Simulation summary

Ir2S3 [Pbcn]
functional: BEEF-vdW, with its ensemble's spread
formation energy from the elements: -0.3 eV atom⁻¹
measured: formation enthalpy -234 kJ/mol

monoclinic samarium(III) oxide [C2/m]
functional: SCAN
unit cell dimension a: 14.181 Å
lattice constant b: 3.607 Å
unit cell dimension c: 8.828 Å
angle β between lattice vectors a and c: 99.99 degrees
measured: a = 14.16, b = 3.621, c = 8.84 Å (powder X-ray diffraction, on the paper's own axes)

monoclinic lithium azide [C2/m]
functional: MS2
unit cell dimension a: 5.543 Å
lattice constant b: 3.295 Å
unit cell dimension c: 4.854 Å
angle β between lattice vectors a and c: 105.43 degrees
measured: a = 5.627, b = 3.319, c = 4.979 Å (on the paper's own axes)

tetragonal Ti2Ag [I4/mmm]
functional: MACE-MPA-0 (a learned potential that was trained on PBE), at its own relaxed structure and not DFT's
volume: 17 Å³/atom